{"formula": "Sc2CoAg", "sg": "P4/mmm, #123", "xc": "PET-OMat-S (machine-learned potential)", "remark": "doubtful: it relaxed to a cell whose proportions differ from the given one's by over 8%", "bulk modulus [GPa]": 83}
{"formula": "PdNiSi2", "sg": "Cm, #8", "xc": "MACE-MPA-0 (machine-learned potential)", "bulk modulus [GPa]": 146}
{"formula": "Ag3ScIn2Te6", "sg": "C2", "xc": "SevenNet-0 (machine-learned potential)", "bulk modulus [GPa]": 37}
{"formula": "SrAuPtSi2", "sg": "I-4m2, #119", "xc": "HSE06", "bulk modulus [GPa]": 104}
{"formula": "ScZnGaO4", "sg": "Imma, #74", "xc": "PET-OMat-S (machine-learned potential)", "bulk modulus [GPa]": 153}
{"formula": "AlPO4 (aluminum phosphate)", "sg": "Cmcm, #63", "xc": "r2SCAN", "bulk modulus [GPa]": 138, "observed": "bulk modulus 118 GPa"}
{"formula": "NiPt2Cu", "sg": "Pmmm, #47", "xc": "PBEsol", "bulk modulus [GPa]": 240}
{"formula": "CdLaYAl", "sg": "F-43m", "xc": "HISS", "bulk modulus [GPa]": 58}
{"formula": "ordered GaAs0.8Sb0.2", "sg": "I-4m2, #119", "xc": "PBEsol", "bulk modulus [GPa]": 65}
{"formula": "ordered AgAlSe0.5S1.5", "sg": "C2, #5", "xc": "PBEsol", "bulk modulus [GPa]": 70}
{"formula": "Sc3Ir2Ga", "sg": "P4/mmm, #123", "xc": "PBEsol", "bulk modulus [GPa]": 134}
{"formula": "YPdSn", "sg": "P-62m, #189", "xc": "SevenNet-l3i5 (machine-learned potential)", "bulk modulus [GPa]": 91}